Computed values

AgNaHI (P4mm) / SevenNet-l3i5+D3(BJ) (machine-learned potential) / lowest optical phonon at the zone centre (negative if imaginary) -732.1 cm⁻¹
B2 NiGa (#221), -3% biaxial strain parallel to (110) / SevenNet-0 (machine-learned potential) / lowest optical phonon at the zone centre (negative if imaginary) 145.7 cm⁻¹
Ti<sub>3</sub>Sn (#221), uniaxial strain ∥ [001]: -0.75% / SevenNet-l3i5 (machine-learned potential) / lowest optical phonon at the zone centre (negative if imaginary) 99.27 cm⁻¹
cuprite (dicopper oxide) / MACE-MPA-0 (machine-learned potential) / lowest optical phonon at the zone centre (negative if imaginary) 56.96 cm⁻¹
germanium oxide (GeO<sub>2</sub>) (#20) / DFT (PBE) / lowest optical phonon at the zone centre (negative if imaginary) -68.13 cm⁻¹ / mean electronic relative permittivity 2.765 / long-wavelength refractive index (mean over directions) 1.663; vs measured: GeO2 (P42/mnm): electronic permittivity = 4.4 (along c); GeO2 (quartz, P3121): refractive index = 1.735
Sc2InN3 (P-3m1), +3% biaxial strain in the (0001) plane, other dimensions held / DFT-LDA / lowest optical phonon at the zone centre (negative if imaginary) 106.0 cm⁻¹ / mean electronic relative permittivity 9.748
GeSiO4 (Cmmm), +1.5% shear strain between [010] and [100] / DFT (PBE) / lowest optical phonon at the zone centre (negative if imaginary) 186.0 cm⁻¹ / mean electronic relative permittivity 3.943
BaAlGe (#187), (0001) biaxial strain, ε<sub>∥</sub> = +2.25%, ε<sub>⊥</sub> = 0 / PET-OMAD-S (machine-learned potential) / lowest optical phonon at the zone centre (negative if imaginary) 42.25 cm⁻¹